Calculated properties

In experiments on PtTe2 (1T monolayer, P-3m1), the band gap is 0.51 eV (monolayer, film, scanning tunneling spectroscopy). 1T-PtTe2 was studied in HSE06+D3(BJ), where its computed E_gap equals 0.00 eV.
the tungsten tantalum nitride W3TaN4 (space group Pm, No. 6) was studied in DFT-HSE06, where its computed E_gap equals 0.00 eV.
Within SOGGA, Mo2Si3C5 (space group R3m, No. 160) ((0001) biaxial strain, ε∥ = +2%, ε⊥ = 0) is found to have a computed E_gap of 0.00 eV.
BaMgAsBr (space group P4/nmm, No. 129) was studied in DFT-PBEsol, where its computed E_gap equals 1.20 eV.